Calculated properties

the P2/c ZnWO₄(110)/I4̄2d CuBS₂(101) heterojunction was studied in r²SCAN+rVV10 with HSE06 band edges, where its VBM of ZnWO₄ relative to CuBS₂ equals -2.98 eV and its CBM of ZnWO₄ relative to CuBS₂ equals -1.37 eV.
Within r²SCAN+rVV10, Pm-3m KZnF3(100) on I4/mmm K2HgO2(001) is found to have a work of separation per unit area of 1.33 J/m², a shortest interatomic distance across the interface of 2.10 Å and an interface dipole (ID) of 3.61 eV.
Within r²SCAN with HSE06 band edges, the AuGa₂/InAs(001) interface (remark: this method failed a lab check: a barrier's change between two contacts on one III–V crystal; this method failed a lab check: a barrier's change between two nitrides or other such compounds on Si or Ge) is found to have a Schottky barrier height for electrons of -0.299 eV and a Schottky barrier height for holes of 0.549 eV.
Within r²SCAN+rVV10, ML ZrS₃ supported on TiS₂ is found to have an unrelaxed W_sep of 0.274 J/m², a vertical distance between the monolayer and the surface of 3.26 Å, a work function Φ of the contact of 5.97 eV and a change in vacuum level upon adsorption of the 2D material of -0.212 eV.
Within r²SCAN+rVV10, Fm3̄m CaO(100) deposited on R3̄m MgCN₂(011̄2) is found to have a work of separation per unit area of 0.841 J/m², a shortest interatomic distance across the interface of 2.13 Å and an interface dipole (ID) of -0.992 eV.
the PtGa₂/Ge(001) interface was studied in DFT (r2SCAN), where its interfacial energy equals 0.798 J/m².
4H SiC(0001)A covered by Pnma PtSi(100) was studied in r²SCAN+rVV10 with HSE06 band edges (remark: this method failed a lab check: a barrier's change between two metals on one substrate), where its Schottky barrier height for electrons equals 1.84 eV and its Schottky barrier height for holes equals 1.30 eV.
Pnma PtSi(100) deposited on P6₃mc GaN(101̄0) was studied in r²SCAN+rVV10, where its shortest interatomic distance across the interface equals 1.74 Å and its interface dipole (ID) equals 0.453 eV.
Within r²SCAN+rVV10, P63/mcm Ti5Si3(0001) on Pbca ZnSb(001) (remark: this method failed a lab check: work of separation) is found to have a work of separation per unit area of 2.34 J/m².
Within DFT (r2SCAN), Ti3P-type Ta₃Si is found to have an atomic volume of 16.8 Å³ per atom.
R-3c Fe2O3(0001) on R-3 ZnGeO3(0001) was studied in r²SCAN+rVV10 with HSE06 band edges, where its VBM of Fe₂O₃ relative to ZnGeO₃ equals 1.37 eV and its CBM of Fe₂O₃ relative to ZnGeO₃ equals 0.351 eV.
R3̄m CuAlO₂(011̄2) covered by Fm3̄m Ag(100) was studied in r²SCAN+rVV10 with HSE06 band edges (remark: this method failed a lab check: a barrier's change between two metals on one substrate), where its Schottky barrier height for electrons equals 1.36 eV and its Schottky barrier height for holes equals 2.14 eV.
Within r²SCAN+rVV10 with HSE06 band edges, Fm3̄m Li₂Te(111) covered by Pbcn Mo₂C(010) (remark: this method failed a lab check: a barrier's change between two metals on one substrate) is found to have a Schottky barrier height for electrons of 1.30 eV and a Schottky barrier height for holes of 1.62 eV.
Within r²SCAN+rVV10, P6₃/mmc Ti(101̄1) deposited on Pnma YAlO₃(001) is found to have a shortest interatomic distance across the interface of 2.00 Å and an interface dipole (ID) of 0.945 eV.
Within DFT (r2SCAN), Sb₂O₃ (R3̄c, rhombohedral) is found to have an atomic volume of 22.4 Å³ per atom. Experiment gives Sb2O3 (Fd-3m) a volume of 17.17 Å³/atom (diffraction).
the a-Hf₂Ta₂O₉–GaN interface was studied in DFT (r2SCAN) (remark: a learned potential made the glass), where its insulator mass density ρ equals 7.56 g/cm3 and its insulator ε∞ equals 3.90.
Within r²SCAN+rVV10 with HSE06 band edges, Fm-3m CaO(100) on P-3m1 La2O2Se(0001) is found to have a VBM of CaO relative to La₂O₂Se of -1.29 eV and a CBM of CaO relative to La₂O₂Se of 0.760 eV.
Within r²SCAN+rVV10, Fm3̄m KH(100) deposited on I4/mmm BaO₂(001) is found to have a work of separation per unit area of 0.640 J/m², a shortest interatomic distance across the interface of 2.50 Å and an interface dipole (ID) of -1.09 eV.
GaSb/In0.0625Al0.9375As0.5625Sb0.4375 on GaSb(001) was studied in HSE06 + SOC, where its CBM of In₀.₀₆₂₅Al₀.₉₃₇₅As₀.₅₆₂₅Sb₀.₄₃₇₅ relative to GaSb equals 0.130 eV, its VBM of GaSb relative to In₀.₀₆₂₅Al₀.₉₃₇₅As₀.₅₆₂₅Sb₀.₄₃₇₅ equals 0.566 eV, its calculated Eg(GaSb) equals 0.589 eV and its calculated Eg(In₀.₀₆₂₅Al₀.₉₃₇₅As₀.₅₆₂₅Sb₀.₄₃₇₅) equals 1.28 eV.
Within r²SCAN+rVV10 with HSE06 band edges, Fm-3m NiSi2(110) on F-43m AlSb(110) (remark: this method failed a lab check: a barrier's change between two metals on one substrate) is found to have a Schottky barrier height for electrons of 0.999 eV and a Schottky barrier height for holes of 0.555 eV.
Within r²SCAN+rVV10 with HSE06 band edges, the Fm3̄m RbBr(100)/I4/mmm Ba₂ZrS₄(001) heterojunction is found to have a VBM of RbBr relative to Ba₂ZrS₄ of -2.25 eV and a CBM of RbBr relative to Ba₂ZrS₄ of 1.75 eV.
the Cmc2₁ Si₂N₂O(010)/P6₃/mmc LiNbO₂(0001) heterojunction was studied in r²SCAN+rVV10 with HSE06 band edges, where its VBM of Si₂N₂O relative to LiNbO₂ equals -3.66 eV and its CBM of Si₂N₂O relative to LiNbO₂ equals 0.634 eV.
Within r²SCAN+rVV10, TiN(001) on KBr(110) is found to have an interface distance d_int of 2.96 Å.
Within DFT-PBEsol, HfTi₃O (Pm3̄m, cubic) is found to have a ρ_calc of 7.69 g/cm3, a formation energy with respect to competing phases of 75 meV per atom and a DOS(EF) of 0.71 per eV per atom.